Simulation summary

1. HfO2 in Pca21, (100) surface, 5.2 Å film: SevenNet-0 (machine-learned potential) surface energy σ 1.1 J m⁻²
2. Ti2Sn2S4TeSe3, sheet: GGA-PBE DOS near EF (about ±0.4 eV) 0.307 states/eV per atom, mixing enthalpy ΔH_mix with respect to TiSnS2Se2 and TiSnS2Te2 in the same 2D structure 3.986 meV/atom
3. CdCr2S4 thiospinel: GGA-PBE atomic volume 20 Å3/atom; vs measured: volume = 19.05 Å³/atom (diffraction)
4. (11-20)-oriented WC-type CrC surface in P-6m2, 8.0 Å thick: GGA-PBEsol (remark: doubtful) surface energy σ 3.9 J m⁻²
5. SnPb3Se2Te2 in C2/m, (100) surface, 14.4 Å film: HSE06@PBE EA 3.5 eV
6. manganese vanadium oxide (MnVO4) in Pmn21, (100) surface plane, 5.7 Å thick: WC ionization potential 5.7 eV
7. monoclinic TiO: GGA-PBEsol E_f -2.7 eV atom⁻¹; vs measured: formation enthalpy = -542.6 kJ/mol (298 K, Kubaschewski thermochemical tables)
8. Co3NiCu2 in C2/m: SevenNet-0 (machine-learned potential) (remark: without LO-TO splitting) highest phonon wavenumber at q = 0 (without LO–TO splitting) 248 cm-1
9. Ga5AlAs6 in P3m1, neutral Al interstitial, 36-atom cell, from the pure elements: GGA-PBEsol (remark: doubtful) formation energy 1.7 eV
10. Ti2NbCN2 in Imm2: r²SCAN+rVV10 DOS near EF (about ±0.4 eV) 0.358 states/eV per atom
11. (11-20)-oriented Si2CGe surface in R3m, 3.6 Å thick: GGA-PBE surface energy σ 0.8 J m⁻²
12. (11-20)-oriented GeSi3C3Sn surface in P3m1, 8.3 Å thick: r²SCAN EA 4.3 eV